Simulation summary

PBE0 predicts that AuSe (space group C2/m) has a formation enthalpy of -0.13 eV per atom. In the lab, it shows a formation enthalpy of -8.36 kJ/mol (with 3–5% of the gold replaced by silver, at 298 K, by solid-state galvanic cells).
r2SCANh gives TlBiTe2 (space group R-3m) a formation enthalpy of -0.36 eV per atom.
PET-OMat (a learned potential that was trained on PBE), at its own relaxed structure and not DFT's gives epsilon-Cu3Sn (space group Cmcm) a formation enthalpy of 0.00 eV per atom. In experiments on Cu3Sn (orthorhombic Cu3Ti type, Pmmn), the formation enthalpy is -32.8 kJ/mol, or -0.085 eV/atom.
optB88-vdW gives Tl3PS4 (space group Pnma) a formation enthalpy of -0.47 eV per atom.
DFT (PBE) gives columbite CoNb2O6 a formation enthalpy of -2.22 eV per atom.
PBE0 gives double perovskite Ba2MgWO6 (space group Fm-3m) a formation enthalpy of -2.81 eV per atom.
DFT (LDA) predicts that RbCuZrSe3 (space group Cmcm) has a formation enthalpy of -1.16 eV per atom.
PBE+D3 gives HgSO4 (space group Pmn21) a formation enthalpy of -1.05 eV per atom. Experimentally, HgSO4 (Pmn21) has a formation enthalpy of -704 kJ/mol (orthorhombic).